With PET-MAD-S 1.6 (machine-learned potential), we obtain for Pd2Cd (P63/mmc, No. 194) a formation energy of -0.2 eV atom⁻¹.
With HSE06, we obtain for ZrPtS2Se2 (P3m1, No. 156) ([0001]–[1-100] shear strain: +2.25%) a calculated band gap of 0.5 eV.
With PBE+D3(BJ), we obtain for AuGaCl4 (C2/m, No. 12) a volumetric mass density of 4.824 g/cm³, an average nearest-neighbour interatomic distance of 2.440 Å, a lattice parameter a of 11.66 Å, a unit-cell parameter b of 3.555 Å, a cell length c of 6.959 Å and a β angle of the conventional unit cell of 102.8 deg.
With PBEsol, we obtain for titanium monosilicide (Fm-3m, No. 225) a formation energy of -0.5 eV atom⁻¹. Experimentally, TiSi (Pnma) has a formation enthalpy of -39.2 kcal/mol (298 K).
With rev-vdW-DF2, we obtain for MoVTe2Se2 (P3m1, No. 156) (biaxially strained by +0.5% in the (0001) plane) a DOS within ~0.2 eV of EF of 0.296 states/eV per atom, a spin polarisation in the vicinity of the Fermi level of -39.24 %, a maximum site-projected spin moment of 0.784 μB, an E_strained − E_unstrained of 0.586 meV atom⁻¹ and a mean in-plane stress (negative in compression) of 0.782 GPa.
Calculations on SnGe6C (P3m1, No. 156) (uniaxial strain ∥ [0001]: +2%) with PBEsol yield a DOS within ~0.2 eV of EF of 0.071 states/eV per atom, an E_strained − E_unstrained of 4.342 meV atom⁻¹ and a uniaxial stress σ (positive in tension) of 3.251 GPa.
With PBE, we obtain for In2AlN3 (Cmc21, No. 36) (biaxially strained by -0.8% in the (100) plane) an atomic volume of 14 Å³ per atom.
With rev-vdW-DF2, we obtain for AlPTe4 (I222, No. 23) a DOS within ~0.2 eV of EF of 0.395 states/eV per atom.
Calculations on WMoS2Se2 (P3m1, No. 156) with PBE+D3(BJ) yield a harmonic mean of the directional hole effective masses of 0.762 mₑ.
With PBEsol, we obtain for perovskite strontium tin oxide (Pnma, No. 62) a formation energy of -2.3 eV atom⁻¹.
Calculations on Bi2Te3 (R-3m) with GFN1-xTB (tight binding) (remark: without LO-TO splitting) yield a highest-frequency Γ mode without LO–TO splitting of 176 cm⁻¹. As measured, it has a highest zone-centre phonon of 134 cm⁻¹ (tetradymite, Raman spectroscopy).
Calculations on In3PAs2 (P3m1, No. 156) with LDA (remark: doubtful: the k-mesh, or the interpolation on it, may be too coarse) yield a modulus of rigidity (Hill average) of 25.50 GPa, a polycrystalline Young's modulus (Hill) of 67.40 GPa, an elastic stiffness c11 of 100.7 GPa, an elastic stiffness c12 of 50.76 GPa, a polycrystalline Poisson's ratio ν (Hill average) of 0.321 and a theoretical Vickers hardness (Hv, empirical model) of 3.851 GPa.